Task: estimate the HSE result for Y$_2$GeBr$_2$ [No. 166].
Answer: theoretical least direct gap 1.05 eV

Q: What does r²SCAN give for LiBF4 [Cmcm]?
A: The density is 2.53 g/cm³, the energy above competing phases is 8 meV/atom and the cohesive energy is 5.05 eV/atom.
In experiments on LiBF4 (orthorhombic), the density is 1.967 g/cm³.

Task: estimate the r²SCAN result for GaSiP [P3m1].
Answer: density 3.53 g/cm³, energy above competing phases 22 meV/atom and cohesive energy 3.96 eV/atom

Q: What does r²SCAN give for Fe2UB2 [I4/mmm, no. 139]?
A: The formation energy is -0.22 eV/atom.

Task: estimate the r²SCAN result for WTa2CN2 [Amm2, no. 38].
Answer: density 14.28 g/cm³, energy above competing phases 114 meV/atom, cohesive energy 7.70 eV/atom and states at Fermi level 0.12 per eV per atom

Task: estimate the r2SCAN+rVV10 result for KLaSe$_2$ [No. 166] (temperature: 300).
Answer: lattice thermal conductivity in its best direction at 300 K by the Boltzmann equation in r2SCAN 5.72 W/(m K), mean lattice thermal conductivity with one isotope of each element at 300 K by the Boltzmann equation in r2SCAN 4.62 W/(m K), share of the heat-carrying phonons' scattering that is by four-phonon collisions at 300 K by the Boltzmann equation in r2SCAN 13 % and free path beyond which half of the heat is carried at 300 K by the Boltzmann equation in r2SCAN 26.2 nm

Q: What does r2SCAN, from the optical spectrum give for ScGa [Pm-3m]?
A: The plasma energy of the free electrons is 3.81 eV.

Task: estimate the r²SCAN result for TlBiO$_2$ [No. 15].
Answer: density 8.43 g/cm³ and cohesive energy 3.56 eV/atom

Q: What does r2SCAN+rVV10 give for Ba$_3$SnS [No. 62]?
A: The density is 4.52 g/cm³, the energy above competing phases is 39 meV/atom and the cohesive energy is 4.06 eV/atom.

Task: estimate the r2SCAN+rVV10 result for Zn$_5$Sb$_2$Br$_4$ [No. 82].
Answer: density 4.82 g/cm³, energy above competing phases 36 meV/atom and cohesive energy 2.35 eV/atom

Q: What does r2SCAN with independent particles and HSE06's gap give for MoCdMg2O6 [R3, no. 146]?
A: The electronic permittivity by independent particles is 4.97, the Abbe number is 13.3, the spread of the onset of absorption between polarisations is 0.00 eV, the limiting solar efficiency of a film 500 nm thick is 0.5 % and the absorption coefficient at 589 nm is 0.00 per μm.

Q: What does r2SCAN+rVV10 give for spinel ZnCr$_2$Se$_4$?
A: The magnetic moment is 0.86 μB/atom.
Experimentally, ZnCr2Se4 (Fd-3m) has a saturation moment per atom of 0.8571 μB (spinel, 2 K, magnetisation).